When TiZn2Sb (No. 119) is calculated with OFR2, the cell volume per atom is 16.7 Å³ per atom.
We ran GGA-PBEsol on Al2TeSe4 (No. 87) (remark: doubtful) and found that its electron band mass is 0.25 m₀.
We ran vdW-DF-cx on bcc niobium metal and found that its calculated bandgap is 0.00 eV. Experiment gives it a band gap of 0 eV (a metal, no gap).
When zirconium orthogermanate (No. 12) is calculated with r2SCAN meta-GGA (remark: without LO-TO splitting), the maximum zone-center phonon frequency (no LO-TO splitting) is 923 cm^-1. Measurements on ZrGeO4 (I41/a) find a highest zone-centre phonon of 802 cm⁻¹ (powder, Raman spectroscopy).
When Mg2LuAg (No. 216) is calculated with optPBE-vdW, the cell volume per atom is 21.7 Å³ per atom.
When Mg6CdO7 (No. 166) is calculated with GGA-PBEsol, the static εr is 11.7.
When Ca2CoO3 (No. 164) (on the lattice of Ca2MnO3) is calculated with optB88-vdW, the net magnetization is 0.50 μB/atom.
We ran DFT-LDA on zircon-type hafnium orthosilicate (-1% biaxial strain in the (100) plane) and found that its elastic strain energy is 4.179 meV per atom and its mean in-plane normal stress in the tension-positive convention is -6.196 GPa.